HfIrGe (Pnma): calculated and measured properties

### Debye temperature
| source | value | notes |
|---|---|---|
| r2SCAN | 331 K | calculated |
| measured | 301 K | polycrystal, calorimetric, T^3 term of low-temperature specific heat |

### Band gap
| source | value | notes |
|---|---|---|
| PBE | 0.00 eV | calculated |
| HSE06 | 0.00 eV | calculated |
| LDA | 0.00 eV | calculated |
| r2SCAN+D3(BJ)+SOC | 0.00 eV | calculated |
| PBEsol | 0.00 eV | calculated |
| HSEsol | 0.00 eV | calculated |
| BEEF-vdW | 0.00 eV | calculated |
| r2SCAN | 0.00 eV | calculated |
| measured | 0 eV | a metal, no gap |